ilmenite-type nickel titanate (uniaxial [1-100] strain of +4.5%) was studied in rigid-ion Morse (force field) (remark: not the ground state; without LO-TO splitting), where its highest zone-center phonon equals 794 cm⁻¹. As measured, unstrained NiTiO3 (R-3) has a highest zone-centre phonon of 705 cm⁻¹ (powder, Raman spectroscopy).
TaLaSrBaO6 (Cm, no. 8) was studied in HSE (remark: without LO-TO splitting), where its highest zone-center phonon equals 789 cm⁻¹.
AlInScN3 (P3m1, no. 156) was studied in PET-OMAD-S (machine-learned potential) (remark: without LO-TO splitting), where its highest zone-center phonon equals 665 cm⁻¹.
Sn2ZrGeO8 (I-4, no. 82) was studied in GGA-PBEsol (remark: without LO-TO splitting), where its highest zone-center phonon equals 727 cm⁻¹.